Calculations on pyrochlore La2Zr2O7 with r²SCAN yield a total (electronic + ionic) dielectric constant of 30. When La2Zr2O7 (Fd-3m) is measured, the static permittivity is 25 (ceramic).

With PBE, we obtain for SrSn3Sb4 (Pm-3m) a formation energy per atom of -0.1 eV atom⁻¹.

With r2SCAN+rVV10, we obtain for HgCd3S4 (P-3m1) a volume per atom of 26 Å^3/atom.

With r²SCAN, we obtain for LiPdH2 (P4/mmm) an energy above the convex hull of competing phases of 9 meV per atom and a D(E_F) of 0.11 per eV per atom.

With r2SCAN+rVV10, we obtain for Rb2Hg3PbBi4 (P4mm) a mass density of 8.91 g/cm^3, a cohesive energy (E_coh) of 1.89 eV atom⁻¹ and a D(E_F) of 0.327 per eV per atom.

With r2SCAN+rVV10, we obtain for Ca2HfTiN4 (Pmm2) a volume per atom of 14 Å^3/atom.

With r2SCAN+D4, we obtain for (NO2)ClF4 (C2/m) a magnetic moment per atom of 0.0 μ_B/atom.

With PBEsol, we obtain for CaDyS2 (Fd-3m) a formation energy per atom of -2.2 eV atom⁻¹.

With r2SCAN+rVV10, we obtain for InSn2Se2Br (P3m1) a theoretical electronic band gap of 0.1 eV.

Calculations on RuPd2 (Immm) with PBEsol yield a mass density of 12.34 g/cm^3 and a D(E_F) of 1.84 per eV per atom.

With PBE, we obtain for W4Tc (I4/m) a volume per atom of 16 Å^3/atom.

Calculations on Li2MgF4 (Pbam) with r²SCAN yield an ε_∞ of 1.93, a min. optical phonon freq. of 41 cm^-1, a highest zone-centre phonon wavenumber with the longitudinal-optical (LO) correction of 652 cm^-1 and a 1/ε_∞ − 1/ε_0 of 0.380.

With DD-RSH-CAM with spin-orbit coupling, we obtain for LiSrAs (Pnma) a theoretical electronic band gap of 1.6 eV.

Calculations on ScIrS (F-43m) with HSE06 yield a theoretical electronic band gap of 0.0 eV.

Calculations on LiRaCl3 (I4/mcm) with r²SCAN yield a mass density of 4.62 g/cm^3 and a cohesive energy (E_coh) of 3.94 eV atom⁻¹.

With HSE06, we obtain for SrHfAs2 (R-3m) a formation energy per atom of -1.3 eV atom⁻¹.

With PBEsol, we obtain for LiCu2Si2 (I4/mmm) a magnetic moment per atom of 0.0 μ_B/atom.

Calculations on Sr2ZnP2 (Pmmn) with DD-r2SCANH with spin-orbit coupling yield a theoretical electronic band gap of 1.3 eV.

Calculations on BaCo2Ta8Se8 (P42/m) with PBEsol yield a volume per atom of 33 Å^3/atom.

With r²SCAN, we obtain for Ti4Ag3O (P-3m1) a mass density of 7.17 g/cm^3, an energy above the convex hull of competing phases of 79 meV per atom, a cohesive energy (E_coh) of 4.47 eV atom⁻¹ and a D(E_F) of 0.43 per eV per atom.

Calculations on LiMgPO4 (Pna21) with HSE06 yield a theoretical E_g^dir of 7.28 eV.

Calculations on wulfenite (PbMoO4) (I41/a) with r2SCAN+rVV10 yield a mass density of 6.92 g/cm^3, an energy above the convex hull of competing phases of -95 meV per atom and a cohesive energy (E_coh) of 5.42 eV atom⁻¹. In experiments on PbMoO4 (I41/a), the density is 6.8 g/cm³ (wulfenite, specific gravity).

With r²SCAN, we obtain for ScMoC2 (P63/mmc) a mass density of 6.18 g/cm^3, a cohesive energy (E_coh) of 6.68 eV atom⁻¹ and a D(E_F) of 0.699 per eV per atom.

With r²SCAN, we obtain for CsWO2(AsO4) (Fddd) a mass density of 5.39 g/cm^3, an energy above the convex hull of competing phases of 11 meV per atom and a cohesive energy (E_coh) of 5.15 eV atom⁻¹.

With GLLB-SC, we obtain for Rb3Ag3As2 (R-3m) a theoretical offset of the lowest direct bandgap above the fundamental bandgap with the GLLB-SC functional of 0.09 eV.

Calculations on BaPdAs (P63/mmc) with r²SCAN yield a mass density of 6.73 g/cm^3, an energy above the convex hull of competing phases of -44 meV per atom, a cohesive energy (E_coh) of 4.07 eV atom⁻¹ and a D(E_F) of 0.61 per eV per atom.

With r²SCAN, we obtain for MgHfZr (P4/nmm) a mean linear thermal expansion coefficient at room temperature within the full quasi-harmonic approximation (r2SCAN) of 11.2 ppm/°C and a proportion of the positive part of the thermal expansion coefficient α at room temperature cancelled by phonons with Grüneisen parameter γ < 0, from the r2SCAN functional of 0.0 %.

Calculations on MgNi2Sn (Fm-3m) (compare: unasked) with RPBE yield a volume calculated with the RPBE functional of 15.21 Å^3/atom and a RPBE formation energy of -0.242 eV atom⁻¹. Experiment gives it a volume of 14.17 Å³/atom (diffraction).

Calculations on Nb4C2PBr2 (R3m) with r2SCAN+rVV10 yield a mass density of 6.68 g/cm^3, an energy above the convex hull of competing phases of 36 meV per atom, a cohesive energy (E_coh) of 6.35 eV atom⁻¹ and a D(E_F) of 0.31 per eV per atom.

With phonons alone in r2SCAN, at 300 K, we obtain for ThNiIn (P-62m) an electron mean free path λ at room temperature (r2SCAN) of 5.2 nm.

With r2SCAN+rVV10, we obtain for Ba2TcO4(CN) (Cm) a mass density of 5.37 g/cm^3, an energy above the convex hull of competing phases of 225 meV per atom and a cohesive energy (E_coh) of 5.79 eV atom⁻¹.

With r2SCAN+rVV10, we obtain for Cs6Pd5Se12 (P-1) a volume per atom of 32 Å^3/atom.